## NaLaPo$_{2}$ (R-3m, rhombohedral)
hybrid DFT (HSE06) results
calculated energy gap: 1.72 eV

## Heusler Ru$_{2}$TiSi
DFT (r2SCAN) results
bulk modulus B$_{0}$: 266 GPa

## K$_{3}$TaS$_{4}$ (Pnma, orthorhombic)
r²SCAN+rVV10 results
volume: 28.6 Å3/atom
experiment: volume = 29.71 Å³/atom (293 K, diffraction)

## Ni2GaAlSi (P3m1)
DFT (r2SCAN) results
density: 6.22 g cm⁻³
E$_{hull}$ (compound itself excluded from the hull): 12 meV/atom
energy of cohesion: 4.58 eV/atom
electronic density of states at the Fermi level N(E$_{F}$): 0.24 per eV per atom

## KLi$_{4}$Nb$_{5}$O$_{10}$ (P-6m2, hexagonal)
DFT (r2SCAN) results
net magnetization: 0.00 μB/atom

## LuNiBC (P4/nmm)
DFT (r2SCAN) results
heat of formation: -0.64 eV/atom

## scheelite-type AgReO$_{4}$
DFT (r2SCAN) results
heat of formation: -1.41 eV/atom
experiment: formation enthalpy = -735.8 kJ/mol (evaluated thermochemical data)

## B2 MgAu (Pm-3m)
DFT (r2SCAN) results
density: 10.50 g cm⁻³
E$_{hull}$ (compound itself excluded from the hull): -52 meV/atom
energy of cohesion: 3.18 eV/atom
electronic density of states at the Fermi level N(E$_{F}$): 0.27 per eV per atom

## LuZr$_{2}$Te$_{6}$ (P-31m, trigonal), (0001)-oriented surface
DFT-PBE results
surface energy σ: 0.03 J/m^2

## Li$_{2}$Al$_{3}$TaO$_{8}$ (R-3m, rhombohedral)
DFT (r2SCAN) results
modulus of elasticity in shear: 94 GPa
E-modulus: 234 GPa

## Pb$_{3}$HgF$_{8}$ (Pm-3m, cubic)
DFT (r2SCAN) results
heat of formation: -2.32 eV/atom

## 0.15% In-doped Cu with 33 nm grains and Σ5(100) twist GBs
DFT-PBE results
E$_{a}$ of the host metal in the covered GB: 1.04 eV
segregation energy E$_{seg}$: -0.752 eV

## Pb in Al at 145 °C
Our DFT code (LDA) results
vacancy–solute binding energy: 0.407 eV
pre-exponential frequency factor: 1.48 THz
log base 10 of the solute diffusivity in square centimeters per second: -12.22

## LaCoGe (P4/nmm, tetragonal), no spin
DFT (r2SCAN) results
heat of formation: -0.54 eV/atom

## RaPd$_{3}$ (Pnma, orthorhombic)
DFT (r2SCAN) results
volume: 24.8 Å3/atom

## GaSb at a strain of +0.3%
HSE with spin-orbit coupling, exact exchange interpolated by composition results
valley offset ΔE from Γ to the lower of X and L: 0.186 eV

## Si: the Si(001) surface with 2 As and 4 H added, structure 4f42d2
Our DFT code (PBEsol) results
energy difference ΔE with respect to the starting configuration: -2.42 eV

## Ca in 250 nm of Ga21In15N36, doped to 1e18 cm⁻³
VASP (PBE+U) results
transition level referenced to the VBM: 0.4558 eV
log10 of the SRH recombination lifetime: -5.96 s
voltage at open circuit: 1.51 V
log10 of the current density in the dark: -26.3 A/cm²

## Pd$_{4}$Pb$_{5}$ (R3m, rhombohedral)
r²SCAN+rVV10 results
heat of formation: -0.22 eV/atom

## RbHo$_{3}$Al$_{10}$C$_{10}$ (P6$_{3}$/mmc, hexagonal)
DFT (r2SCAN) results
remark: 4f moments left out
net magnetization: 0.00 μB/atom

## GaAs co-doped with 10^20.7 cm⁻³ Zn and 10^17.6 cm⁻³ S and grown at 1000 °C with an anion share of 0.48
Our DFT code (r²SCAN) results
log₁₀ of the valence-band hole concentration in cm⁻³: 20.70
log10 dopant solubility [cm^-3]: 20.75

## ZnAlF5 (C2/c)
DFT (r2SCAN) results
volume: 11.2 Å3/atom

## BaPtGa (P2$_{1}$3, cubic)
r²SCAN+rVV10 results
B$_{0}$: 61 GPa
modulus of elasticity in shear: 12 GPa
E-modulus: 33 GPa

## Sr$_{2}$IrTaO$_{6}$ (C2/m, monoclinic), Na replacing Sr
a hydrogen-like model (on r²SCAN's band mass) results
remark: a hydrogen-like estimate
acceptor charge transition level referenced to the VBM: 0.11 eV
ionisation energy of the defect's deepest level with respect to the closer band edge: 0.11 eV

## NiAs-type PtSn
DFT-PBE results
density: 12.47 g cm⁻³
E$_{hull}$ (compound itself excluded from the hull): -91 meV/atom
energy of cohesion: 4.92 eV/atom
electronic density of states at the Fermi level N(E$_{F}$): 0.38 per eV per atom
experiment: density = 13.18 g/cm³ (niggliite, nickeline group)

## SrTh$_{3}$Au$_{2}$ (P4/mmm, tetragonal)
DFT (r2SCAN) results
volume: 28.9 Å3/atom

## Be$_{2}$PoTe (P3m1, trigonal), gap: HSE06, wavelength: 589, thickness: 500
an independent-particle absorption spectrum (r²SCAN+rVV10, shifted to HSE06's gap) results
Abbe value: 12.0

## TlAsSe2 (P2_1)
r²SCAN with spin-orbit coupling results
valley splitting at the valence band maximum (r2SCAN): 0.000 meV

## ZrTiAs (P4/nmm, tetragonal), (111)-oriented surface
DFT-PBE results
surface energy σ: 1.61 J/m^2

## ScInO$_{3}$ (R3c, rhombohedral)
DFT (r2SCAN) results
volume: 12.2 Å3/atom

## K$_{5}$Ru$_{4}$Zn$_{2}$As$_{6}$ (I4/mmm, tetragonal)
r²SCAN+rVV10 results
volume: 22.4 Å3/atom

## Cu$_{2}$O co-doped with 10^18.5 cm⁻³ Na and 10^20.5 cm⁻³ Ag and grown at 950 °C with an anion share of 1
HSE06 with PBEsol spin-orbit and vibrational shifts results
thermal ionisation energy of the acceptor: 0.145 eV